formula & symmetry & case & theory & remark & result & experimental value \\
\hline
Ge1 Si1 Sn1 & No. 44 & under uniaxial strain of +2% in the [100] direction & PET-OMAD-S (machine-learned potential) & - & volume per atom 25.5 A^3/atom & - \\
Ag1 Al1 Cu2 & No. 166 & 4.5 GPa & PBEsol & - & volume per atom 13.1 A^3/atom & - \\
Ge1 Mg6 Si1 Sn1 & No. 44 & +2.4% (010) biaxial strain & PET-OMat-S (machine-learned potential) & - & strain energy per atom 7.578 meV atom⁻¹; average of the two in-plane principal stresses (tension taken as positive) 2.160 GPa & - \\
rock salt ZrN & - & - & LAK & - & volume per atom 12.4 A^3/atom & volume 11.99 Å³/atom (diffraction) \\
Ba2 O6 Ta1 Y1 & No. 123 & under uniaxial strain of +2% in the [110] direction & PBEsol & - & volume per atom 15.2 A^3/atom & - \\
Mg1 Ni2 O8 V2 & No. 14 & - & PBE+U & - & net spin moment 0.31 Bohr magnetons per atom & - \\
Hf3 O8 Zr1 & No. 65 & 15 GPa & optB88-vdW & - & volume per atom 10.2 A^3/atom & - \\
N1 W1 & No. 186 & - & PBEsol & - & electronic DOS in a window of about ±0.2 eV centered on the Fermi energy 0.681 states/eV per atom; mean Fermi velocity ⟨vF⟩ 3.961 10⁵ m/s & - \\
SrBaPb2S6 & I-42m & at 3 GPa & PET-OMAD-S (machine-learned potential) & - & volume per atom 26.2 A^3/atom & - \\
Ge1 Pt3 Si2 Ti3 & No. 189 & - & PBEsol & - & formation energy per atom -0.95 eV per atom & - \\
O4 Ti1 Zr1 & No. 115 & - & LDA & - & calculated E_gap 2.35 eV & O4 Ti1 Zr1 (alloy, Pbcn): band gap 3.65 eV (diffuse reflectance at room temperature) \\
C1 Mo1 N1 Zr1 & No. 160 & - & LDA & - & lowest zone-center optical phonon frequency (negative if imaginary) 152.6 cm^-1 & - \\
Mo2 S8 W1 Zr1 & No. 25 & under uniaxial strain of -1% in the [100] direction & GFN1-xTB (tight binding) & doubtful: it relaxed to a cell whose proportions differ from the given one's by over 8% & electronic DOS in a window of about ±0.4 eV centered on the Fermi energy 0.333 states/eV per atom; strain energy per atom 0.682 meV atom⁻¹; uniaxial stress (tension positive) -1.302 GPa & - \\
PtSe2 & - & sheet, +0.5% uniaxial strain in its plane, at right angles to a shortest lattice vector & r2SCAN & - & direction-averaged hole mass mh (harmonic mean) 3.394 m_0; strain energy per atom 0.220 meV atom⁻¹; uniaxial stress (tension positive) 0.380 N/m & - \\
TaNb2VO10 & Pm & - & WC & doubtful: it includes the strain energy of another functional's geometry & formation energy per atom -2.59 eV per atom & - \\
Al1 As3 Ga4 P2 & No. 160 & -0.75% (0001) biaxial strain & GFN1-xTB (tight binding) & - & strain energy per atom 1.099 meV atom⁻¹; average of the two in-plane principal stresses (tension taken as positive) -1.038 GPa & - \\
AlW7 & P2/m & - & GFN1-xTB (tight binding) & - & arithmetic mean of the Voigt and Reuss shear moduli 104.7 GPa; VRH Young's modulus 277.1 GPa; Voigt-Reuss-Hill Poisson ratio ν_VRH 0.323; longitudinal wave velocity of the polycrystalline aggregate 4.944 km/s; vt (polycrystal) 2.528 km/s; Debye characteristic temperature from elastic data 330.2 K & - \\
huntite-type LaFe3B4O12 & - & - & PBEsol & not the ground state; doubtful & direction-averaged hole mass mh (harmonic mean) 2.991 m_0 & - \\
As5 Ga7 P2 & No. 160 & - & LDA & doubtful: it includes the strain energy of another functional's geometry & formation energy per atom -0.35 eV per atom & - \\
In1 N2 Sc1 & No. 166 & under uniaxial strain of +1.6% in the [0001] direction & PBEsol & - & electron band mass 0.67 m_0 & - \\
C4 Ge1 Si3 Sn2 & No. 160 & - & rev-vdW-DF2 & - & volume per atom 14.8 A^3/atom & - \\
Ge1 O3 Pb1 & No. 221 & [001] axis strained by +2%, remaining dimensions unchanged & PBEsol & doubtful & uniaxial stress (tension positive) 5.059 GPa & - \\
Si & - & isolated sheet & PET-OMat-S (machine-learned potential) & - & average in-plane Young's modulus Y2D 66.29 N/m & - \\
Mo2 Pt1 Re1 S8 & No. 156 & - & PBE+D3(BJ) & - & crystallographic density Dx 6.634 g/cm³; avg. NN distance rNN 2.407 Å; unit-cell edge length a 3.189 Å; lattice parameter c 23.58 Å; average distance from the Pt site to its 6 nearest neighbors 2.430 Å & - \\
VS2 & - & sheet, on the lattice of SnS2 & optB88-vdW & - & net spin moment 0.34 Bohr magnetons per atom & - \\
TaNbW2S8 & P1 & -3% biaxial strain in the (100) plane, other dimensions held & PBE+D3(BJ) & doubtful: it relaxed to a cell whose proportions differ from the given one's by over 8% & electronic DOS in a window of about ±0.4 eV centered on the Fermi energy 0.431 states/eV per atom; strain energy per atom 28.59 meV atom⁻¹; average of the two in-plane principal stresses (tension taken as positive) -8.813 GPa & - \\
Ga1 N4 Y3 & No. 156 & - & PET-MAD-S 1.6+D3(BJ) (machine-learned potential) & doubtful: it relaxed to a cell whose proportions differ from the given one's by over 8% & volume per atom 15.7 A^3/atom & - \\
B2 RuSi & - & under +3.6% shear between [001] and [110] & PBEsol & - & strain energy per atom 3.256 meV atom⁻¹; shear stress τ 2.726 GPa & - \\
SbAs & R3m & - & LDA & - & lowest zone-center optical phonon frequency (negative if imaginary) 123.0 cm^-1 & - \\
Cd1 Co1 Cr4 O8 & No. 216 & - & mBJ & not the ground state & net spin moment 1.07 Bohr magnetons per atom & - \\
Mo2 Ta3 & No. 69 & - & SevenNet-l3i5 (machine-learned potential) & - & arithmetic mean of the Voigt and Reuss shear moduli 31.29 GPa; VRH Young's modulus 89.48 GPa; Voigt-Reuss-Hill Poisson ratio ν_VRH 0.430; longitudinal wave velocity of the polycrystalline aggregate 4.247 km/s; vt (polycrystal) 1.488 km/s; Debye characteristic temperature from elastic data 194.8 K & - \\
Ge1 N4 O2 Si2 Ti1 & No. 1 & under uniaxial strain of +1% in the [010] direction & HSEsol & - & calculated direct band gap 4.110 eV & - \\